- ZnGeN2 (space group R-3m): vdW-DF2 heat of formation 0.2 eV per atom
- CSi2O6 (space group C222): PW91 (remark: doubtful: it includes the strain energy of another functional's geometry) heat of formation -2.1 eV per atom
- Sc5GaN6 (space group C2/m): r2SCAN meta-GGA heat of formation -1.8 eV per atom
- Zr2VRu3Si3 (space group Amm2): DFT (PBEsol) heat of formation -0.8 eV per atom
- A15 Mo3Ga (space group Pm-3n): r2SCAN meta-GGA heat of formation -0.2 eV per atom; vs experiment: formation enthalpy -66.4 kJ/mol (powder, high-temperature direct synthesis calorimetry)
- AlInN2 (space group R-3m): DFT (PBE) (remark: doubtful: it includes the strain energy of another functional's geometry) heat of formation -0.3 eV per atom
- PbZnS2 (space group R-3m): DFT (PBEsol) heat of formation -0.5 eV per atom
- Ag2Cu2TeO6 (space group C2/m): DFT (PBEsol) (remark: doubtful) heat of formation -0.6 eV per atom
- wurtzite InN: PET-OMAD-S (machine-learned potential) heat of formation 0.0 eV per atom; vs experiment: formation enthalpy -4.8 kcal/mol, or -0.104 eV/atom (298 K)
- Sr3Co2O5Br2 (space group I4/mmm): DFT-LDA (remark: doubtful: it includes the strain energy of another functional's geometry) heat of formation -2.3 eV per atom
- SnPb2Ge3 (space group I-4m2): r2SCAN meta-GGA heat of formation 0.2 eV per atom
- PtPd3Si4 (space group R3): r2SCAN+rVV10 (remark: doubtful: it includes the strain energy of another functional's geometry) heat of formation -0.3 eV per atom
- LiNbO2 (space group P-6m2): DFT (PBE) (remark: doubtful: it includes the strain energy of another functional's geometry) heat of formation -1.9 eV per atom
- ZrMoN2 (space group P-3m1): revTPSS (remark: doubtful: it includes the strain energy of another functional's geometry) heat of formation -0.9 eV per atom
- Cd3ZnSe2Te2 (space group P3m1): r2SCAN meta-GGA heat of formation -0.6 eV per atom
- C15 HfZn2: PET-OMat-S (machine-learned potential) heat of formation -0.2 eV per atom
- NbWMo2 (space group Fm-3m): DFT (PBEsol) heat of formation -0.1 eV per atom
- cubic PbTiO3 (space group Pm-3m): DFT (PBE) heat of formation -2.3 eV per atom; vs experiment: PbTiO3 (distorted CaTiO3 type, P4mm): formation enthalpy -286.5 kcal/mol (298 K)
- SnBiSbSe4 (space group I-4m2): WC (remark: doubtful: it includes the strain energy of another functional's geometry) heat of formation -0.3 eV per atom
- W2PtReS8 (space group P3m1): r2SCAN+D3(BJ) (remark: doubtful: it includes the strain energy of another functional's geometry) heat of formation -0.5 eV per atom
- GeVCSn (space group Pmm2): DFT (PBEsol) heat of formation 0.6 eV per atom
- CuAl2O2S2 (space group Imma): DFT (PBEsol) heat of formation -1.5 eV per atom
- BiSbTe3 (space group Cm): r2SCAN+D3(BJ) heat of formation -0.2 eV per atom
- GaBNP (space group P3m1): rSCAN heat of formation -0.5 eV per atom
- YAlBN3 (space group P3m1): PET-OMat-S (machine-learned potential) heat of formation -0.7 eV per atom
- FeCoB2 (space group I-4m2): DFT (PBE) heat of formation -0.4 eV per atom
- Ni2AlSe2 (space group I4/mmm): SevenNet-l3i5 (machine-learned potential) heat of formation -0.1 eV per atom
- WHfSi2 (space group Pmc21): r2SCAN meta-GGA heat of formation -0.3 eV per atom
- TaNb3VN5 (space group R3m): TPSS (remark: doubtful: it includes the strain energy of another functional's geometry) heat of formation -1.0 eV per atom
- Li4Mn3CoO8 (space group P2): PBE+U heat of formation -2.0 eV per atom
- Mn2STe (space group Pm): DFT (PBEsol) heat of formation -0.3 eV per atom
- Sc5AlN6 (space group P31m): r2SCAN meta-GGA (remark: doubtful: it includes the strain energy of another functional's geometry) heat of formation -2.0 eV per atom